First-principles data

PBEsol predicts that Cs2SnPbI6 (P4/mmm) has a V/N of 47.6 Å3/atom.
PBE predicts that MgSr2BaGe2O8 (P-3m1) (-4.5% isotropic strain within the (0001) plane) has a V/N of 13.3 Å3/atom.
PET-OMat-S (machine-learned potential) predicts that Ta2ScYO8 (P2) (+0.75% isotropic strain within the (010) plane) has a V/N of 12.6 Å3/atom.
PBEsol gives Ni3CoSi8 (C2/m) a V/N of 12.8 Å3/atom.
PBE+U predicts that MnSb2FeO6 (C2/c) has a V/N of 13.0 Å3/atom.
PET-OMAD-S (machine-learned potential) predicts that W3Ge2Si4 (I4/mmm) (+0.75% isotropic strain within the (001) plane) has a V/N of 14.0 Å3/atom.
PET-OMAD-S+D3(BJ) (machine-learned potential) gives GaLaSrO4 (I4mm) (under uniaxial strain of -1% in the [110] direction) a V/N of 13.0 Å3/atom.
r²SCAN gives ordered NbAs0.25P0.75 (C2) (+1.6% isotropic strain within the (001) plane) a V/N of 16.7 Å3/atom.
PBE predicts that MnFe2 (P-3m1) (+1.5% biaxial strain in the (10-10) plane) has a V/N of 11.5 Å3/atom.
PBE predicts that Y4AsO4Cl (P2/m) (under uniaxial strain of -0.5% in the [010] direction) has a V/N of 17.3 Å3/atom.
EAM (force field) predicts that NiPd (R-3m) has a V/N of 13.2 Å3/atom.
PBEsol gives CoFeBa2O6 (Fm-3m) a V/N of 11.8 Å3/atom.
In experiments on unstrained Ag3Mg (Pm-3m), the volume is 17.34 Å³/atom (diffraction). PBEsol gives L12 Ag3Mg (Pm-3m) (+0.5% isotropic strain within the (001) plane) a V/N of 17.0 Å3/atom.
Measurements on unstrained TaN (P63/mmc) find a volume of 9.89 Å³/atom (diffraction). r²SCAN predicts that TaN (P6_3/mmc) (-1% isotropic strain within the (11-20) plane) has a V/N of 10.5 Å3/atom.
r²SCAN gives B2PN (P-4m2) a V/N of 8.7 Å3/atom.
PET-OMat-S (machine-learned potential) gives Li3PS4 (I-42m) a V/N of 19.8 Å3/atom.